fcc aluminum / r²SCAN+D3(BJ) / elastic constant C44: 54.96 GPa / Poisson's ratio (Hill): 0.283 / polycrystalline longitudinal sound velocity: 7.543 km/s / transverse sound velocity vt of the polycrystalline aggregate: 4.153 km/s / Debye characteristic temperature from elastic data: 551.7 K; vs experiment: C44 = 28.3 GPa (at room temperature, on a single crystal), Poisson's ratio = 0.33 (>99.5% pure), longitudinal speed of sound = 6.42 km/s (approximate), transverse speed of sound = 3.1 km/s (273 K), Debye temperature = 394 K (fcc)
tetragonal IrRh₂Sn in No. 139, +3.6% axial strain in the [001] direction / PBE / volume per atom: 15.9 A^3/atom
Ag5NiSn2 in Pm, +2.4% biaxial strain in the (100) plane / PBEsol / distance from Ni to its farthest first-shell neighbor: 3.195 angstrom / lattice strain perpendicular to the (100) planes: -2.604 %
rhombohedral NiBi₂HfO₆ in No. 146 / PBEsol0 / net spin moment: 0.20 μB per atom
Hf2ZrGeO8 in Cm / LDA / volume per atom: 10.3 A^3/atom
TaCu in R-3m / PBEsol / density: 13.48 g cm⁻³ / average nearest-neighbor distance: 2.760 angstrom / length of lattice vector a: 2.760 angstrom / c: 13.69 angstrom / average Ta-site bond length (12 nearest neighbors): 2.772 angstrom
monoclinic HfPtS₄ in No. 10, biaxial ε∥ = -3.6%, (100) plane / PBE0@PBE / calculated energy band gap: 1.59 eV
tetragonal sodium thioarsenate in No. 114 / HSE06@PBE / calculated energy band gap: 2.54 eV
SnPbSeTe in P21/m, +2.4% biaxial strain in the (100) plane / PBEsol / volume per atom: 30.6 A^3/atom
trigonal copper gallium oxide in No. 156 / SevenNet-l3i5 (machine-learned potential) / G_VRH: 21.74 GPa / E_VRH: 61.32 GPa / elastic constant C11: 140.1 GPa / elastic constant C12: 91.05 GPa / elastic constant C13: 98.22 GPa / elastic constant C33: 185.5 GPa
ZrTiSi2 in Pmc21, +1.2% biaxial strain in the (001) plane / LDA / calculated energy band gap: 0.00 eV
cubic VSi in No. 225 / r2SCAN / DOS(EF): 0.917 states/eV per atom / avg. Fermi velocity vF: 4.037 10⁵ m/s
Zr6PdZn in Pm-3 / SevenNet-0 (machine-learned potential) / G_VRH: 16.09 GPa / E_VRH: 45.77 GPa / elastic constant C11: 124.7 GPa / elastic constant C12: 85.07 GPa / elastic constant C44: 13.99 GPa
rhombohedral MoSTe in No. 160 / optB88-vdW / formation enthalpy: -0.42 eV atom⁻¹
monoclinic Ti₃IrSi₄ in No. 6, -2.25% axial strain in the [100] direction / LDA / calculated energy band gap: 0.00 eV
hexagonal Hf₃Co₃Ge₂Si in No. 189, keeping the Ti₃Co₃Ge₂Si lattice / PBEsol / average nearest-neighbor distance: 2.415 angstrom / average Hf-site bond length (15 nearest neighbors): 2.836 angstrom